Formula	Symmetry	Case	Method	Volume [Å³/atom]	lab value
Li<sub>7</sub>PaO<sub>6</sub>	R3	NSP calculation	DFT (r2SCAN)	10.3	-
Ba<sub>2</sub>CoSbO<sub>6</sub>	P4/mmm	-	DFT (r2SCAN)	13.3	-
CaCuP	P6<sub>3</sub>/mmc	-	r2SCAN+rVV10	18.1	-
SbTeI	P3m1	-	r2SCAN+rVV10	36.4	SbTeI (C2/m): volume 34.63 Å³/atom (diffraction)